compound  symmetry  case  theory  remark  calculated band gap [eV]  experiment
B19 TiAu  Pmma  +0.5% biaxial strain in the (001) plane  hybrid DFT (HSE06)  -  0.00  -
LiVF6  C2/m, monoclinic  -2.4% uniaxial strain along [001]  hybrid DFT (HSE06)  -  4.94  -
ordered Zn0.75Cd0.25S  P63mc, hexagonal  -  DFT (r2SCAN)  -  2.36  Zn0.75Cd0.25S (alloy, P63mc): band gap 3.2 eV (film, optical absorption)
RbNa2As  R-3m, rhombohedral  -  DFT (LDA)  doubtful: the gap is so narrow that the bands may be crossed or inverted  0.09  -
BaFe2Si2N  I4/mmm, tetragonal  -  WC  -  0.00  -
vacancy-ordered double perovskite Cs2HfBr6  Fm-3m  -  DD-r2SCANH  -  5.96  -
ordered In0.75Al0.25P  I-42m, tetragonal  on the lattice of In3AlAs4  B3LYP  -  1.62  In0.75Al0.25P (alloy, P63mc): band gap 2.05 eV (nanostructure, 300 K, cathodoluminescence)
L10 VPt  -  -  PBEsol+D3(BJ)-ATM  -  0.00  -